crystal & space group & case & theory & remark & result & experiment \\
\hline
GeSiO$_4$ & Cmmm, orthorhombic & +2% equibiaxial strain in (100) & GW (G0W0@PBE) & - & calculated minimum direct band gap 4.844 eV & - \\
cubic perovskite BaRuO3 & Pm-3m & - & DFT-PBEsol & - & electron spin polarization in an energy window around E$_F$ 4.20 % & - \\
Li$_2$AgSbO$_4$ & P$\bar{6}$m2, hexagonal & - & DFT-PBEsol & - & density ρ 4.992 g/cm³; mean nearest-neighbour (NN) spacing 2.060 Å; length of lattice vector a 3.645 Å; unit cell dimension c 8.889 Å; mean bond length between the Sb site and its 5 nearest neighbours 2.042 Å & - \\
Co4B3 & C2/c & +1% uniaxial strain along [001], other dimensions held & DFT-PBE & - & magnetization M 0.18 Bohr magnetons per atom & - \\
Mg$_8$S$_7$Se & P3m1, trigonal & -0.5% axial strain in the [1$\bar{1}$00] direction & SevenNet-l3i5 (machine-learned potential) & - & energy difference ΔE with respect to the unstrained lattice 0.099 meV/atom; tension-positive uniaxial stress -0.269 GPa & - \\
SbO$_2$F & P4/mmm, tetragonal & - & LDA (VWN) & - & calculated bandgap energy 0.00 eV & - \\
CoNi2Si6 & Immm & -1.5% biaxial strain in the (001) plane & DFT (LDA) & - & distance from Co to its farthest first-shell neighbor 2.280 Å; strain along the (001) plane normal 1.177 % & - \\
ScGaSi$_2$O$_7$ & C2, monoclinic & - & DFT (LDA) & - & hole effective mass (harmonic mean over directions) 2.166 m_0 & - \\
BaCaSn$_2$O$_6$ & I$\bar{4}$2m, tetragonal & - & MACE-MPA-0+D3(BJ) (machine-learned potential) & - & ΔH$_f$ -2.45 eV atom⁻¹ & - \\
Ti$_2$Pd & I4/mmm, tetragonal & same cell size and shape as Hf$_2$Pd & DFT (LDA) & - & density of states within about 0.2 eV of the Fermi energy 0.824 states/eV per atom; average Fermi velocity 3.313 10⁵ m/s & - \\
Al$_2$PAs & R3m, rhombohedral & - & DFT-r2SCAN & - & K$_0$ 83 GPa & - \\
PtMnSb & I$\bar{4}$m2, tetragonal & - & DFT (LDA) & not the ground state & magnetization M 0.00 Bohr magnetons per atom & PtMnSb (half-Heusler, MgAgAs-type C1b, F-43m): saturation moment per atom 1.373 μB (single crystal, 2 K, SQUID-VSM magnetometry) \\